| formula | space group | system | experiment | functional | result |
|---|---|---|---|---|---|
| BaPS3 | P21/c | - | volume 25.44 Å³/atom (diffraction) | DFT (PBE) | volume per atom 27.1 A^3/atom |
| cobalt fluoride | P-3m1 | transition: Curie | - | r2SCAN+U fit to orders, mean field | TC^MFA (total-energy mapping) 65 K |